DFT-LDA gives beta-lead(II) oxide a volume of 18.2 Å³/atom. In the lab, PbO (Pbcm) shows a volume of 19.08 Å³/atom (diffraction).
SevenNet-0 (machine-learned potential) predicts that ordered HgSe0.8Te0.2 (#160) (uniaxial [0001] strain of +1.2%) (remark: without LO-TO splitting) has a highest zone-center phonon of 156 cm-1.